Computed values

At the MN12-SX level, Cr2Mo3 in P4/mmm, tetragonal (uniaxial [001] strain of +2.4%) shows a density of states within about 0.2 eV of the Fermi level of 0.242 states/eV per atom.
According to TPSS, AsFSr in Cmcm, orthorhombic (remark: doubtful: the k-mesh, or the interpolation on it, may be too coarse) has a density of states within about 0.2 eV of the Fermi level of 0.135 states/eV per atom.
According to r2SCAN+D3(BJ), As2CV2 in R-3m, rhombohedral (under biaxial strain of -1.5% in the (0001) plane) (remark: doubtful: the average over energy may be far from the value at the Fermi level itself, and can even change the other way) has a density of states within about 0.2 eV of the Fermi level of 0.726 states/eV per atom.
According to DFT-LDA, Au3NaTe4V in P-43m, cubic has a density of states within about 0.2 eV of the Fermi level of 0.485 states/eV per atom, a spin polarisation near the Fermi level of 99.37 % and a largest spin moment on one atom of 1.158 μB.
According to r2SCAN-L, AlIn2P3 in I4/mmm, tetragonal has a density of states within about 0.2 eV of the Fermi level of 0.445 states/eV per atom.
According to revTPSS, As2NaSn2 in R-3m, rhombohedral has a density of states within about 0.2 eV of the Fermi level of 0.317 states/eV per atom.
At the HSE12s level, BiIn2NiPd in P3m1, trigonal shows a density of states within about 0.2 eV of the Fermi level of 0.371 states/eV per atom.
At the DFT (PBEsol) level, Bi-IV in Cmce (+4.5% uniaxial strain along [001], other dimensions held) (remark: doubtful) shows a density of states within about 0.2 eV of the Fermi level of 0.602 states/eV per atom and an energy relative to the unstrained cell of 15.28 meV/atom.
At the TM level, AgAl3Cu2Pt3 in Pmm2, orthorhombic shows a density of states within about 0.2 eV of the Fermi level of 0.413 states/eV per atom.
At the r2SCAN meta-GGA level, CoRu7 in Fm-3m, cubic (biaxially strained by +1.6% in the (001) plane, cell otherwise fixed) shows a density of states within about 0.2 eV of the Fermi level of 1.074 states/eV per atom, an energy relative to the unstrained cell of 15.03 meV/atom and a mean in-plane stress, positive in tension of 10.90 GPa.
According to HSE06 hybrid DFT, Pd7Ag in Fm-3m has a density of states within about 0.2 eV of the Fermi level of 1.335 states/eV per atom, a shear modulus (Hill average) of 29.25 GPa, a Young's modulus (Hill average) of 82.73 GPa, an elastic constant C11 of 184.6 GPa, an elastic constant C12 of 148.1 GPa and an elastic constant C44 of 40.11 GPa.
According to DFT-LDA, Ba2BiHfO6 in R-3, rhombohedral has a density of states within about 0.2 eV of the Fermi level of 0.249 states/eV per atom.
At the DFT (PBEsol) level, CoCu3Pt4 in P4/mmm shows a density of states within about 0.2 eV of the Fermi level of 0.860 states/eV per atom, a spin polarisation near the Fermi level of -23.80 % and a largest spin moment on one atom of 1.934 μB.
At the HSE06 hybrid DFT level, TaWIrCo5 in Amm2 shows a density of states within about 0.2 eV of the Fermi level of 0.378 states/eV per atom, a shear modulus (Hill average) of 163.1 GPa, a Young's modulus (Hill average) of 415.1 GPa, a Poisson's ratio (Hill average) of 0.272, a longitudinal speed of sound in a polycrystal of 5.930 km/s and a transverse speed of sound in a polycrystal of 3.317 km/s.
At the r2SCAN meta-GGA level, PdTa3 in Pm-3n, cubic shows a density of states within about 0.2 eV of the Fermi level of 0.993 states/eV per atom, a shear modulus (Hill average) of 96.41 GPa, a Young's modulus (Hill average) of 252.2 GPa, an elastic constant C11 of 424.4 GPa, an elastic constant C12 of 116.6 GPa and an elastic constant C44 of 69.82 GPa.
According to DFT (PBEsol), CoIn4Mn3 in P4/mmm, tetragonal (same cell size and shape as Mn3CoSn4) (remark: doubtful) has a density of states within about 0.2 eV of the Fermi level of 0.721 states/eV per atom, a spin polarisation near the Fermi level of -35.45 %, a largest spin moment on one atom of 3.199 μB, a magnetocrystalline anisotropy (positive for an easy axis) of 0.130 meV/atom, a magnetocrystalline anisotropy per volume (positive for an easy axis) of 1.243 MJ/m³ and an orbital moment of the most magnetic element of 0.024 μB.
At the rev-vdW-DF2 level, MoSe4Sn in P2/m, monoclinic shows a density of states within about 0.2 eV of the Fermi level of 0.572 states/eV per atom.
At the DFT (PBEsol) level, InMnZr2 in P4/mmm, tetragonal (at p = 7.5 GPa) shows a density of states within about 0.2 eV of the Fermi level of 0.929 states/eV per atom, a mean Fermi velocity of 3.672 10⁵ m/s, a spin polarisation near the Fermi level of -3.09 % and a largest spin moment on one atom of 3.057 μB.
At the LDA+SOC level, Al3Pd2U in P6/mmm, hexagonal (remark: not the ground state) shows a density of states within about 0.2 eV of the Fermi level of 1.285 states/eV per atom, a largest spin moment on one atom of 1.318 μB and a largest orbital moment on one atom, in size of 2.326 μB. As measured, it has an ordered moment of 0.85 μB (hexagonal, for U).
At the mBEEF level, TiMn2S6 in P-3m1 shows a density of states within about 0.2 eV of the Fermi level of 0.089 states/eV per atom, a spin polarisation near the Fermi level of 6.70 % and a largest spin moment on one atom of 3.170 μB.
At the r2SCAN meta-GGA level, C2SeTeZr4 in P-6m2, hexagonal shows a density of states within about 0.2 eV of the Fermi level of 0.211 states/eV per atom, a shear modulus (Hill average) of 103.7 GPa, a Young's modulus (Hill average) of 252.8 GPa, an elastic constant C11 of 270.5 GPa, an elastic constant C12 of 79.60 GPa and an elastic constant C13 of 90.58 GPa.
At the TM level, AgInTi6 in Pm-3, cubic (at p = 1.5 GPa) (remark: doubtful: the average over energy may be far from the value at the Fermi level itself, and can even change the other way) shows a density of states within about 0.2 eV of the Fermi level of 1.067 states/eV per atom.
According to DFT (PBEsol), As4BeCdPb2 in I-4, tetragonal (uniaxial [110] strain of -3.6%) has a density of states within about 0.2 eV of the Fermi level of 0.091 states/eV per atom, an energy relative to the unstrained cell of 7.731 meV/atom and a uniaxial stress, positive in tension of -2.633 GPa.
At the DFT (PBEsol) level, Sc3TiO in Pm-3m (on the lattice of Sc3SnO) shows a density of states within about 0.2 eV of the Fermi level of 1.301 states/eV per atom and a spin polarisation near the Fermi level of -8.27 %.